HfZr₃Re₈ (P3m1) by PET-MAD-S 1.6 (machine-learned potential) -> bulk modulus B 152 GPa
Cd₃Zn₂S₅ (C2), (1 0 0) surface, t_film = 4.5 Å by HSE06 hybrid DFT -> IP 6.84 eV
YPd₄Sb₂ (P4₂/mnm), (0 0 1) surface, t_film = 4.3 Å by DFT (PBEsol) -> DOS within ~0.2 eV of EF 0.760 states/eV per atom
IrIn₂BiO₈ (Cmmm) by DFT (PBEsol) (remark: not the ground state) -> net magnetization 0.13 Bohr magnetons per atom
Sr₃AlGaAs₄ (Cm) by PET-OMat-S (machine-learned potential) -> Debye characteristic temperature from elastic data 205.9 K
Hf₄TiN₅ (I4/m), (0 0 1) surface, t_film = 6.7 Å by r2SCAN meta-GGA -> E_vac − EF 2.13 eV
tantalum disilicide (P3₁12), point defect Bi_Ta, 1 out of 9 by r2SCAN meta-GGA -> DOS within ~0.4 eV of EF 0.299 states/eV per atom
AgNCO (P21/m), Sn substituting for N, 1 in 8 by r²SCANh -> calculated energy gap between occupied and unoccupied states 1.239 eV, total magnetization of the cell 1 Bohr magnetons, largest on-site spin moment 0.106 Bohr magnetons
Nb2WMo6 (C2/m), (100) surface, 18.2 Å film by DFT (PBEsol) -> E_vac − EF 4.02 eV
Ca₂Pd₃NiAs₄ (P4̄m2) by HSE06 hybrid DFT -> DOS within ~0.4 eV of EF 0.383 states/eV per atom
Y₃NbRu₄ (P4/mmm) by r²SCAN+SOC -> DOS within ~0.4 eV of EF 0.483 states/eV per atom
Sc₃Al₃SiN₅ (Cm), two solute atoms far from each other by DFT (PBEsol) (remark: doubtful: the cells may differ in a second way, such as a distortion that only some of them made, so their differences needn't come from the stated change) -> E_int of the pair (< 0 for attraction) -1.372 eV
Ti₆Co₇ (R3̄m), (101̄1) surface, t_film = 8.1 Å by r2SCAN meta-GGA (remark: doubtful) -> DOS within ~0.2 eV of EF 0.986 states/eV per atom, spin polarization around the Fermi energy -31.88 %, largest on-site spin moment 1.817 Bohr magnetons
TiW₂Mn (F4̄3m) by r2SCAN meta-GGA -> stiffness matrix element C44 82.76 GPa, νH 0.324, polycrystalline longitudinal sound velocity 5.352 km s⁻¹, transverse wave speed cT in a polycrystalline solid 2.730 km s⁻¹, Debye characteristic temperature from elastic data 373.4 K
Ag₃InTiSe₄ (P4̄3m) by DFT-LDA -> me* 0.89 m₀
AgHg₂AlS₄ (I4̄2m), (1 0 0) surface, t_film = 14.4 Å by HSE06 hybrid DFT -> surface energy per unit area 0.34 J/m²
Ti3AlC2 (P63/mmc), Au substituting for Al, 1 in 8 by DFT (PBEsol) -> energy of substitution 0.17 eV
Ta6W5Al (Immm) by r²SCAN+rVV10 -> ΔHf -0.12 eV/atom
lead aluminate (Ama2) by r2SCAN meta-GGA -> density 5.424 g/cm^3, average nearest-neighbor distance ⟨dNN⟩ 1.831 Å, cell length a 8.470 Å, cell parameter along the b axis 9.246 Å, unit cell dimension c 5.084 Å, mean separation ⟨d⟩ between lead and its 8 closest neighbors 2.800 Å [lab value: a = 8.458, b = 9.234, c = 5.07 Å (diffraction, on the paper's own axes); PbAl2O4 (P21): density 5640 kg/m³]
VCo₂Si₃ (R3m), point defect Pt_Co (next to 7 Si and 1 V), 1 out of 8 by WC (remark: doubtful: it includes the strain energy of another functional's geometry) -> energy of substitution -0.42 eV
PdIn₂ (Fddd), (1 0 0) surface, t_film = 8.2 Å by r2SCAN meta-GGA -> E_vac − EF 4.11 eV
In8Se7S (P3m1), neutral F interstitial, 48-atom cell by rVV10 (remark: doubtful: the moment doesn't fit the electron count, so bands are partly filled on this k-mesh) -> total magnetization of the cell 0.555 Bohr magnetons, largest on-site spin moment 0.043 Bohr magnetons
mohite (dicopper tin trisulfide), point defect Ni_Cu (site 2 of 2), 1 out of 12 by DFT-LDA (remark: doubtful) -> total magnetization of the cell 0.000 Bohr magnetons, largest on-site spin moment 0.000 Bohr magnetons
MnGa2S3Te (P1), neutral Ga-on-Te antisite, 35-atom cell by r²SCAN+rVV10 -> total magnetization of the cell 24 Bohr magnetons, largest on-site spin moment 4.369 Bohr magnetons